compound & symmetry & system & theory & remark & volume [Å³ per atom] & lab value \\
\hline
rhombohedral antimony & - & - & PBE & - & 32 & volume 30.14 Å³/atom (diffraction) \\
EuZnAlP2 & P21/m & - & PBE & - & 20 & - \\
EuGe2-type barium disilicide & - & -4.5% isotropic strain within the (0001) plane & revPBE & - & 25 & unstrained BaSi2 (P-3m1): volume 25.20 Å³/atom (diffraction) \\
Cu2ScGaO4 & P-3m1 & - & LDA & - & 11 & - \\
δ′-niobium nitride & - & - & PBE & - & 11 & volume 10.55 Å³/atom (diffraction) \\
SrCu2Al2O6 & I4/mcm & - & WC & - & 13 & - \\
gallium nitride (GaN) & - & -1.5% isotropic strain within the (0001) plane & vdW-DF2 & - & 12 & unstrained GaN (P63mc): volume 11.52 Å³/atom (diffraction) \\
TiTa3Nb2C3 & Cm & - & PET-OMat-S (machine-learned potential) & - & 14 & - \\
Li16Ta2N8O & R-3 & - & PBEsol & - & 10 & - \\
Mg2Hg6SeSTe6 & R3m & - & PBEsol & - & 32 & - \\
Ag12Sn3Sb & Pmm2 & +0.5% axial strain in the [100] direction & PBEsol & - & 18 & - \\
Ge2N2O & Cmc21 & -1% axial strain in the [001] direction & MACE-MPA-0 (machine-learned potential) & - & 14 & unstrained Ge2N2O (Cmc21): volume 13.68 Å³/atom (diffraction) \\
FeCoPt & P3m1 & - & EAM (force field) & - & 12 & - \\
Ba2BiNbO6 & P4/mmm & P = 12 GPa & PW91 & - & 15 & - \\
Pt4Mn3Al & Im-3m & - & optB88-vdW & not the ground state & 15 & - \\
PdCo3 & Pm-3m & - & PBE & - & 12 & - \\